At the PBE+D3 level, D022 TaPd3 (I4/mmm) shows a lattice parameter a of 3.883 angstrom and a cell parameter along the c axis of 7.976 angstrom. Experimentally, it has a = 3.89 Å (TiAl3 type (DO22)).

At the r²SCANh level, rock-salt NaBr (Fm-3m) shows a lattice parameter a of 5.950 angstrom. Experimentally, it has a = 5.973 Å (299 K, X-ray diffraction).

At the PBE0 level, spinel ZnFe2O4 (Fd-3m, no. 227) shows a bulk modulus K of 187 GPa. Experimentally, it has a bulk modulus of 182.4 GPa (from ultrasonic elastic constants of Li et al.).

According to r²SCAN, Be2C (beryllium carbide) (Fm-3m, no. 225) has an E_coh of 5.35 eV atom⁻¹. Experiment gives Be2C (Fm-3m) a cohesive energy of 5.12 eV per atom (cubic, atomization energy from thermochemical data at 298 K).